CoNiCl6 [P-31m] | rev-vdW-DF2 | a 5.883 Å | c-axis length 5.640 Å | mass per unit volume 3.244 g cm⁻³ | mean nearest-neighbour distance 2.244 Å | minimum distance from Co to its nearest neighbors 2.238 Å | maximum first-shell Co–neighbour separation r_max 2.238 Å
Pd20AgAu3 [I4/mmm], +1.6% strain applied along the [110] axis | DFT-r2SCAN | a 5.586 Å | c-axis length 23.63 Å | mass per unit volume 12.74 g cm⁻³ | mean nearest-neighbour distance 2.749 Å | minimum distance from Ag to its nearest neighbors 2.793 Å | maximum first-shell Ag–neighbour separation r_max 2.864 Å
Li4CdN2 [C2/m] | DFT-r2SCAN | a 6.226 Å | b-axis length 3.595 Å | c-axis length 7.158 Å | mass per unit volume 3.642 g cm⁻³ | mean nearest-neighbour distance 2.047 Å | conventional-cell β 106.8 °
AgZnGaS3 [Cm] | DFT-HSE06 | a 12.98 Å | b-axis length 3.817 Å | c-axis length 5.686 Å | mass per unit volume 4.444 g cm⁻³ | mean nearest-neighbour distance 2.323 Å | conventional-cell β 115.9 °
V3Al [P4/mmm] | DFT-r2SCAN | a 3.070 Å | c-axis length 5.844 Å | mass per unit volume 5.420 g cm⁻³ | mean nearest-neighbour distance 2.581 Å
HfFeBC [P4/nmm] | DFT-PBEsol (remark: not the ground state) | a 3.289 Å | c-axis length 7.616 Å | mass per unit volume 10.37 g cm⁻³ | mean nearest-neighbour distance 1.839 Å | minimum distance from Hf to its nearest neighbors 2.191 Å | maximum first-shell Hf–neighbour separation r_max 2.335 Å
La6HfSc2 [C2/m] | DFT-PBEsol | a 11.58 Å | b-axis length 10.35 Å | c-axis length 4.923 Å | mass per unit volume 6.852 g cm⁻³ | mean nearest-neighbour distance 3.385 Å
Ni2Cu3 [Immm] | DFT-PBEsol | a 2.478 Å | b-axis length 3.529 Å | c-axis length 12.43 Å | mass per unit volume 9.411 g cm⁻³ | mean nearest-neighbour distance 2.448 Å | minimum distance from Ni to its nearest neighbors 2.441 Å
selenium dioxide (SeO2) [P2_12_12_1] | HSE06+D3 | a 4.328 Å | c-axis length 8.031 Å | mass per unit volume 4.059 g cm⁻³ | mean nearest-neighbour distance 1.670 Å | minimum distance from O to its nearest neighbors 1.615 Å | maximum first-shell O–neighbour separation r_max 1.842 Å; vs experiment: SeO2 (downeyite, P42/mbc): density = 4.161 g/cm³ (X-ray)
C6H12N2PdS4 [P-1] | HSE06+D3 | a 6.458 Å | b-axis length 7.071 Å | c-axis length 7.571 Å | mass per unit volume 2.015 g cm⁻³ | mean nearest-neighbour distance 1.274 Å | minimum distance from Pd to its nearest neighbors 2.311 Å; vs experiment: a = 6.482, b = 7.034, c = 7.68 Å (295 K, X-ray diffraction, on the paper's own axes)
Rb2MgMnF6 [P4/mmm] | DFT-HSE06 (remark: not the ground state) | a 5.892 Å | c-axis length 4.183 Å | mass per unit volume 4.164 g cm⁻³ | mean nearest-neighbour distance 2.222 Å | minimum distance from Mn to its nearest neighbors 2.091 Å | maximum first-shell Mn–neighbour separation r_max 2.155 Å
Sc6SnGeS4 [C2/m], -1% strain applied along the [010] axis | DFT-r2SCAN | a 20.14 Å | b-axis length 3.693 Å | c-axis length 6.595 Å | mass per unit volume 4.210 g cm⁻³ | mean nearest-neighbour distance 2.637 Å | minimum distance from Ge to its nearest neighbors 2.705 Å